Computed values

We ran r2SCAN meta-GGA on SrMnTaO5 (space group C2/c) and found that its largest local magnetic moment (spin contribution) is 3.600 Bohr magnetons.
We ran PBE+U on Eu₂SnZn₃ (space group Pmc2₁, orthorhombic) and found that its largest local magnetic moment (spin contribution) is 6.750 Bohr magnetons.
When V7Fe3B8 (space group P6/mmm) is calculated with DFT (PBE), the largest local magnetic moment (spin contribution) is 1.610 Bohr magnetons.
When Cr₂HfO₅ (space group C2/c, monoclinic) is calculated with r2SCAN meta-GGA, the largest local magnetic moment (spin contribution) is 2.900 Bohr magnetons.
We ran rev-vdW-DF2 on MnPS3 (space group C2/m) and found that its largest local magnetic moment (spin contribution) is 4.156 Bohr magnetons. In experiments on it, the ordered moment is 4.43 μB (monoclinic layered, antiferromagnetic, for Mn, neutron powder diffraction).
We ran r2SCAN meta-GGA on O₈ScV₃Zn (space group Cc, monoclinic) and found that its largest local magnetic moment (spin contribution) is 1.700 Bohr magnetons.
When monoclinic CuF₂ (space group P2₁/c, monoclinic) (uniaxial strain ε = -4.5% along [001]) is calculated with PBE+D3 (remark: not the ground state), the largest local magnetic moment (spin contribution) is 0.726 Bohr magnetons. When CuF2 (P21/c) is measured, the ordered moment is 0.75 μB (for Cu, at 1.9 K, by neutron diffraction, on a powder).
We ran r2SCAN meta-GGA on K₂La₂O₁₀V₃ (space group I4/mmm, tetragonal) and found that its largest local magnetic moment (spin contribution) is 0.980 Bohr magnetons.
When Fe₂Mn₃O₈Ti (space group C2/m, monoclinic) is calculated with PBE+U, the largest local magnetic moment (spin contribution) is 4.580 Bohr magnetons.
We ran HSEsol on MnO₃V (space group R3̄, rhombohedral) (under 6 GPa) and found that its largest local magnetic moment (spin contribution) is 3.959 Bohr magnetons.
When CoO₆Rb₂Si₂ (space group C222₁, orthorhombic) is calculated with PBE+U, the largest local magnetic moment (spin contribution) is 2.700 Bohr magnetons.
We ran DFT (PBEsol) on CrFeO3 (space group R32) and found that its largest local magnetic moment (spin contribution) is 3.632 Bohr magnetons.
When pyrochlore Mn₂O₇Y₂ (magnetic ordering: ferromagnetic) is calculated with LDA (VWN)+U, the largest local magnetic moment (spin contribution) is 2.917 Bohr magnetons.
When CrF₆Nb (space group I4/mmm, tetragonal) (+4.5% (001) biaxial strain, out-of-plane dimension fixed) is calculated with DFT (PBE), the largest local magnetic moment (spin contribution) is 3.719 Bohr magnetons, the elastic strain energy is 41.85 meV/atom and the mean biaxial stress (tension positive) is 7.741 GPa.
When O₃RuV (space group R3c, rhombohedral) is calculated with DFT (PBEsol), the largest local magnetic moment (spin contribution) is 0.883 Bohr magnetons.
We ran DFT (PBE) on CaCrO₂ (space group P4/mmm, tetragonal) and found that its largest local magnetic moment (spin contribution) is 2.950 Bohr magnetons.
When CuCrSi2O6 (space group C222) is calculated with PBE+U, the largest local magnetic moment (spin contribution) is 3.080 Bohr magnetons.
We ran HSE03 on FeNa₃O₄ (space group Pmn2₁, orthorhombic) (+1.6% biaxial strain parallel to (001)) and found that its largest local magnetic moment (spin contribution) is 2.496 Bohr magnetons.
We ran PBE+U on Ir₂Mn₄O₉ (space group P3̄c1, trigonal) and found that its largest local magnetic moment (spin contribution) is 4.430 Bohr magnetons.
When Mn₂O₅Sr₂ (space group Pbam, orthorhombic) is calculated with SCAN (remark: not the ground state), the largest local magnetic moment (spin contribution) is 3.588 Bohr magnetons. In experiments on it, the ordered moment is 3.44 μB (for Mn, 20 K, neutron powder diffraction).
We ran r2SCAN meta-GGA on AgMnTi2F11 (space group C2/m) and found that its largest local magnetic moment (spin contribution) is 4.620 Bohr magnetons.
When O₄TaV (space group Cmc2₁, orthorhombic) is calculated with DFT (PBEsol), the largest local magnetic moment (spin contribution) is 1.872 Bohr magnetons.
When NaFeF3 (space group Cmcm) (spins alternating (110) planes) is calculated with PW91, the largest local magnetic moment (spin contribution) is 3.676 Bohr magnetons. Experiment gives NaFeF3 (Pnma) an ordered moment of 4.246 μB (for Fe, 2 K, neutron powder diffraction).
We ran DFT (PBE) on NiO₆Sr₂Te (space group I4/m, tetragonal) (uniaxial strain ε = +0.5% along [001]) (remark: not the ground state) and found that its largest local magnetic moment (spin contribution) is 1.550 Bohr magnetons, its elastic strain energy is 0.152 meV/atom and its uniaxial stress (tension positive) is 0.628 GPa.
When CrO₃V (space group R32, rhombohedral) (+1% biaxial strain parallel to (0001)) is calculated with DFT (PBE), the largest local magnetic moment (spin contribution) is 2.619 Bohr magnetons, the elastic strain energy is 1.173 meV/atom and the mean biaxial stress (tension positive) is 2.183 GPa.
We ran HSE03 on O₆RuSr₂Ta (space group P4/mmm, tetragonal) and found that its largest local magnetic moment (spin contribution) is 0.838 Bohr magnetons.
When CaSb₁₂V₄ (space group Im3̄, cubic) is calculated with DFT (PBE), the largest local magnetic moment (spin contribution) is 1.810 Bohr magnetons.
When HgV2O4 (space group I41/a) is calculated with PBE+U, the largest local magnetic moment (spin contribution) is 1.900 Bohr magnetons.
When CoFeO₂ (space group P2/m, monoclinic) (-2.25% biaxial strain parallel to (100)) is calculated with DFT (PBEsol), the largest local magnetic moment (spin contribution) is 3.397 Bohr magnetons and the mean biaxial stress (tension positive) is -6.565 GPa.
When Co₉Si₅Y₄ (space group R3̄m, rhombohedral) is calculated with DFT (PBE), the largest local magnetic moment (spin contribution) is 0.000 Bohr magnetons.
When Cr₃Li₄NiO₈ (space group R3̄m, rhombohedral) is calculated with WC (remark: not the ground state), the largest local magnetic moment (spin contribution) is 2.406 Bohr magnetons.
We ran PBE+U on Fe₄O₇RbSb (space group P6₃mc, hexagonal) and found that its largest local magnetic moment (spin contribution) is 3.740 Bohr magnetons.